Lu4PN3 [#221] / PET-MAD-S 1.6 (machine-learned potential) / polycrystalline P-wave velocity 5.435 km s⁻¹ / polycrystalline transverse sound velocity 3.479 km s⁻¹ / θD^el 458.7 K
MnCrTi2 [Fm-3m] / MACE-MPA-0 (machine-learned potential) / polycrystalline P-wave velocity 6.013 km s⁻¹ / polycrystalline transverse sound velocity 3.084 km s⁻¹ / θD^el 432.6 K
Fe4C [#221], using the Fe4N cell parameters / PET-OMat-S (machine-learned potential) / polycrystalline P-wave velocity 5.685 km s⁻¹ / polycrystalline transverse sound velocity 2.393 km s⁻¹ / θD^el 364.3 K
sphalerite-type CdTe / CHGNet 0.3.0 (machine-learned potential) / polycrystalline P-wave velocity 2.355 km s⁻¹ / polycrystalline transverse sound velocity 0.653 km s⁻¹ / θD^el 66.88 K [observed: longitudinal speed of sound = 3.35 km/s (zincblende), transverse speed of sound = 1.7 km/s (zincblende, 300 K), Debye temperature = 158 K (from elastic constants, from measured elastic constants)]
AgVO3 [#227] / PET-MAD-S 1.6+D3(BJ) (machine-learned potential) / polycrystalline P-wave velocity 5.885 km s⁻¹ / polycrystalline transverse sound velocity 2.487 km s⁻¹ / θD^el 367.4 K
spinel Zr3N4 / PET-MAD-S 1.6+D3(BJ) (machine-learned potential) / polycrystalline P-wave velocity 7.754 km s⁻¹ / polycrystalline transverse sound velocity 4.082 km s⁻¹ / θD^el 571.6 K
CsCl-type ZrRu / MACE-MPA-0 (machine-learned potential) / polycrystalline P-wave velocity 5.646 km s⁻¹ / polycrystalline transverse sound velocity 2.850 km s⁻¹ / θD^el 365.8 K
PbSe [#225], using the PbS cell parameters / PET-OMat-S (machine-learned potential) / polycrystalline P-wave velocity 3.349 km s⁻¹ / polycrystalline transverse sound velocity 1.653 km s⁻¹ / θD^el 184.1 K [observed: unstrained PbSe (NaCl type, Fm-3m): longitudinal speed of sound = 3220 m/s, transverse speed of sound = 1760 m/s; unstrained PbSe (cubic, Fm-3m): Debye temperature = 138 K (single crystal)]
cubic perovskite BaMoO3 [Pm-3m] / SevenNet-l3i5 (machine-learned potential) / polycrystalline P-wave velocity 5.366 km s⁻¹ / polycrystalline transverse sound velocity 2.167 km s⁻¹ / θD^el 300.7 K
TiNi4Al [#216] / MACE-MPA-0 (machine-learned potential) / polycrystalline P-wave velocity 6.056 km s⁻¹ / polycrystalline transverse sound velocity 3.151 km s⁻¹ / θD^el 454.6 K
CsCl-type RuSi [Pm-3m] / r2SCAN meta-GGA / polycrystalline P-wave velocity 7.142 km s⁻¹ / polycrystalline transverse sound velocity 3.671 km s⁻¹ / θD^el 528.7 K
Al4P3As [Amm2] / DFT (PBE) / polycrystalline P-wave velocity 7.219 km s⁻¹ / polycrystalline transverse sound velocity 4.117 km s⁻¹ / θD^el 489.9 K